When an Al-on-Cd substitution (Al_Cd) in tetragonal Cu2CdO4 in I4_1/a (1 in 4) is calculated with r²SCAN, the lattice constant a is 5.490 Å, the lattice constant c is 9.512 Å, the mean distance from the doped site to its 8 nearest neighbours is 2.202 Å and the change in volume per atom is -3.945 %. We ran PBEsol on a (10-10) surface slab of Ti2Rh3Cu (about 7 Å thick ({211} on the underlying cubic axes), with Mn for the outermost Cu) and found that its work function is 4.05 eV. We ran r²SCAN on rhombohedral ordered Cs0.25K0.75AcCl4 in R-3m and found that its energy of formation is -2.61 eV per atom. When a neutral Ge-on-Ni antisite (site 2 of 3) in Ru3Pd2Ni3Ge8 in Pm (32-atom cell, from the pure elements) is calculated with PET-OMat-S (machine-learned potential), the defect formation energy is 1.97 eV. When a neutral Fe vacancy (V_Fe) in tetragonal Fe2Al3 in I4/mmm (25-atom cell, Fe-rich) is calculated with r²SCAN, the defect formation energy is 0.51 eV. When the (10-10) hexagonal Y2Co3Ge surface in P6_3/mmc (13.4 Å film) is calculated with r²SCAN, the net moment is 0.61 μB per atom. We ran PBEsol on the (101) surface of HfTi2Al4 in I4/mmm (8.3 Å film) and found that its calculated band gap is 0.00 eV. When a neutral Al vacancy (V_Al) in cubic La6Al2O in Fm-3m (36-atom cell) is calculated with PBEsol, the density of states within about 0.4 eV of the Fermi level is 1.177 states/eV per atom. We ran HSE06 on tetragonal YSi3 in I4/mmm and found that its density of states within about 0.4 eV of the Fermi level is 0.313 states/eV per atom. When monoclinic Cs2SrZn2S4 in C2/m is calculated with PBEsol, the lattice constant a is 15.73 Å, the lattice constant b is 4.066 Å, the lattice constant c is 8.091 Å, the density is 4.183 g/cm³, the mean distance to the nearest neighbour is 2.629 Å and the β of the conventional cell is 110.0 °. When the (010) monoclinic InAlTe3 surface in P2_1/c (12.2 Å film) is calculated with HSE12+SOC, the ionization potential is 6.01 eV. When the (001) surface of Nb6Mo5Cu in Immm (6.7 Å film) is calculated with r2SCAN+SOC, the density of states within about 0.2 eV of the Fermi level is 1.060 states/eV per atom. When a free-standing 2D crystal of rhombohedral GeP in R3m (1 layer) is calculated with r²SCAN (remark: doubtful: it includes the strain energy of another functional's geometry), the energy of formation is -0.01 eV per atom. We ran PBEsol on tetragonal ordered K1.5Rb0.5CuAuCl2Br4 in P-4m2 (remark: doubtful: the gap is so narrow that the bands may be inverted) and found that its hole mass (harmonic mean over directions) is 0.206 m_e. When rhombohedral La2IrAg in R-3m is calculated with r²SCAN (remark: doubtful), the density of states within about 0.2 eV of the Fermi level is 0.394 states/eV per atom. We ran PET-OMat-S (machine-learned potential) on Ti6Nb3Fe2Co in Cmmm and found that its transverse speed of sound in a polycrystal is 2.741 km/s and its elastic Debye temperature is 369.1 K. When the (100) tetragonal RbLiSe surface in P4/nmm (11.4 Å film) is calculated with HSE06, the ionization potential is 4.56 eV. We ran r²SCAN on ZrCo5 in F-43m and found that its density of states within about 0.4 eV of the Fermi level is 1.037 states/eV per atom, its spin polarisation near the Fermi level is -62.39 % and its largest spin moment on one atom is 1.896 μB. We ran PBEsol on tetragonal TaMn5Al4 in P4/mmm and found that its density of states within about 0.4 eV of the Fermi level is 0.876 states/eV per atom, its spin polarisation near the Fermi level is -65.14 % and its largest spin moment on one atom is 2.024 μB. When monoclinic Sc3Bi2Se in C2/m is calculated with r2SCAN+SOC, the density of states within about 0.4 eV of the Fermi level is 0.458 states/eV per atom. We ran r²SCAN on YB6 in Pm-3m and found that its lattice constant a is 4.091 Å. Experiment gives YB6 (Pm-3m) a = 4.08 Å (CaB6 type). We ran r²SCAN on a Nb-on-vanadium substitution (Nb_V) in tetragonal V4Al5 in I4/mmm (1 in 12) and found that its lattice constant a is 8.502 Å, its lattice constant c is 3.593 Å, its mean distance from the doped site to its 12 nearest neighbours is 2.772 Å and its change in volume per atom is 1.443 %. We ran SCAN+rVV10 on orthorhombic Al6P2As3Sb in Pmm2 and found that its energy of formation is -0.54 eV per atom. When the (001) monoclinic In2O3 surface in C2/m (13.2 Å film) is calculated with r²SCAN, the mean distance to the nearest neighbour is 2.127 Å, the distance between the film's outermost nuclei is 11.07 Å and the shortest distance between two atoms is 2.066 Å. When monoclinic Y4CuIn in P2_1/m is calculated with HISS, the density of states within about 0.4 eV of the Fermi level is 0.556 states/eV per atom. We ran optB88-vdW on Ca2RhN2 in I4/mmm (remark: without LO-TO splitting) and found that its top optical phonon is 724 cm⁻¹. We ran r2SCAN+D3(BJ) on a Se-on-Br substitution (Se_Br) (site 3 of 3) in trigonal Sc2H2ClBr3 in P3m1 (1 in 12) and found that its substitution energy is 2.57 eV. We ran PET-MAD-S 1.6 (machine-learned potential) on neutral interstitial H (H_i) in orthorhombic CoNiSi4 in Pmmn (24-atom cell, from the pure elements) and found that its defect formation energy is 1.30 eV. When the (11-20) rhombohedral CuSiAsS surface in R3m (7.5 Å film) is calculated with HISS, the calculated band gap is 1.52 eV. When tetragonal FePt4Pd4 in I4/mmm is calculated with PBEsol, the net moment is 0.61 μB per atom. When a sheet of BiSBr in P21/m (3 layers) is calculated with HSE06+D3, the calculated smallest direct gap is 2.709 eV. Experimentally, BiSBr (Pnma) has a smallest direct gap of 1.97 eV (nanostructure, diffuse reflectance). We ran r²SCAN on a Cu-on-Ca substitution (Cu_Ca) in rhombohedral CaMnF6 in R-3 (1 in 4) (remark: doubtful) and found that its net spin moment of the cell is 13 μB.